- Fe2Bi2Cs2O7 (space group P-3m1): PBE+U cell length a 6.123 Å, lattice parameter c 9.127 Å
- antiperovskite Sc3InC (space group Pm-3m): PW91 (remark: doubtful) electronic density of states near the Fermi level (within about 0.2 eV) 0.150 states/eV per atom
- 10H-silicon carbide (space group P3m1), at p = 15 GPa: GFN1-xTB (tight binding) effective mass of electrons 0.59 m₀; vs experimental value: SiC (6H, P63mc) at ambient pressure: electron mass 0.61 m_e
- WTi (space group Cmmm), (001) biaxial strain, ε = -2%: MACE-MPA-0 (machine-learned potential) (remark: without LO-TO splitting) maximum zone-center phonon frequency (no LO-TO splitting) 239 cm⁻¹
- NiFeMn (space group Imm2), (001) biaxial strain, ε = -2.4%: GGA-PBEsol (remark: doubtful) volume 9.8 Å3/atom
- AgLi2Ge (space group R-3m): GGA-PBE electronic density of states near the Fermi level (within about 0.4 eV) 0.188 states/eV per atom
- Pd2BaSb2 (space group P4/mmm): rev-vdW-DF2 ΔEf -0.55 eV/atom
- Hg3S2Se (space group P3m1), at p = 4 GPa: GGA-PBE (remark: without LO-TO splitting) maximum zone-center phonon frequency (no LO-TO splitting) 280 cm⁻¹
- FeCo3 (space group Pmm2), -1% biaxial strain in the (001) plane: TPSS electronic density of states near the Fermi level (within about 0.2 eV) 1.034 states/eV per atom, mean Fermi velocity ⟨vF⟩ 2.372 10⁵ m/s, spin polarization near EF -61.76 %, highest spin moment of any atom 2.408 μB
- InAgK2F6 (space group Fm-3m): PET-OMat-S+D3(BJ) (machine-learned potential) Voigt–Reuss–Hill shear modulus 8.95 GPa, VRH Young's modulus 25.23 GPa, stiffness matrix element C11 79.34 GPa, stiffness matrix element C12 29.67 GPa, stiffness matrix element C44 3.77 GPa, Poisson's ratio (Hill) 0.409
- ordered CsCl0.5Br0.5 (space group P4/mmm), (001) biaxial strain, ε = +2.4%: GW (G0W0@LDA) calculated direct band gap 6.918 eV
- AlBNP (space group P3m1), (0001) plane strained biaxially by -3%, remaining dimensions unchanged: GW (G0W0@PBEsol) calculated direct band gap 2.387 eV
- A15 trimolybdenum silicide (space group Pm-3n): PET-OMat-S (machine-learned potential) (remark: without LO-TO splitting) maximum zone-center phonon frequency (no LO-TO splitting) 325 cm⁻¹
- AlNiRhRu (space group F-43m): PET-OMat-S (machine-learned potential) ΔEf -0.32 eV/atom
- ordered Sn0.0625Ge0.0625Si0.875 (space group P-42m): GGA-PBEsol ΔEf 0.04 eV/atom
- Al2PbB2O7 (space group R32): SevenNet-l3i5 (machine-learned potential) bulk modulus 95 GPa
- PtFe7 (space group Cmmm), lattice fixed to that of Fe7Co: optB88-vdW magnetic moment per atom 1.99 μ_B/atom
- Co9MoTaTi (space group P4mm): GGA-PBEsol ΔEf -0.22 eV/atom
- SrTiO3 (space group P4mm): r2SCAN+D3(BJ)-ATM (remark: without LO-TO splitting) maximum zone-center phonon frequency (no LO-TO splitting) 553 cm⁻¹; vs experimental value: SrTiO3 (cubic perovskite, Pm-3m): highest zone-centre phonon 546.1 cm⁻¹ (single crystal, 300 K, FTIR reflectivity)
- α-MnAs (space group P63/mmc): MACE-MPA-0 (machine-learned potential) ΔEf -0.28 eV/atom; vs experimental value: formation enthalpy -14 kcal/mol (298 K)
- Al2GaInO6 (space group R3): GGA-PBE hole eff. mass (directional harmonic avg.) 1.855 m₀
- Sn2Cd2S3Se (space group Cm): PBE0 calculated direct band gap 1.664 eV
- VNb2Ta3N6 (space group P-6), +0.5% uniaxial deformation along [0001]: GGA-PBE cell length a 5.189 Å, lattice parameter c 5.789 Å, theoretical density 10.62 g/cc, nearest-neighbor distance averaged over all atoms 2.076 Å, shortest N–X distance (X in the first shell) 2.035 Å, longest N bond length in the first coordination shell 2.178 Å
- In4CdMgS8 (space group F-43m), lattice fixed to that of MgCdIn4Se8: GGA-PBE effective mass of electrons 0.08 m₀
- AlCu2Ag2 (space group Immm), (100) biaxial strain, ε = -2.4%: GGA-PBE calculated VBM–CBM gap 0.00 eV
- Ga4N3F3 (space group C2): GGA-PBEsol volume 10.8 Å3/atom
- cubic niobium monocarbide, (001) biaxial strain, ε = +1.5%: PET-OMat-S (machine-learned potential) lowest zone-center optical phonon frequency (negative if imaginary) 431.8 cm⁻¹
- GaB2AsSb2 (space group Imm2): GGA-PBEsol (remark: doubtful: the gap is so narrow that the bands may be inverted) hole eff. mass (directional harmonic avg.) 0.166 m₀
- NiPtFe6 (space group P-6m2): GGA-PBEsol ΔEf 0.05 eV/atom
- SnGeSeTe (space group Pmc21), (100) biaxial strain, ε = +1%: r2SCAN+rVV10 longest Se bond length in the first coordination shell 2.778 Å, strain perpendicular to the (100) plane -0.503 %
- Ni2RuGd2B6 (space group Cmmm): PBE+U magnetic moment per atom 1.28 μ_B/atom
- SnGeN2 (space group I-42d): PET-MAD-S 1.6 (machine-learned potential) volume 14.4 Å3/atom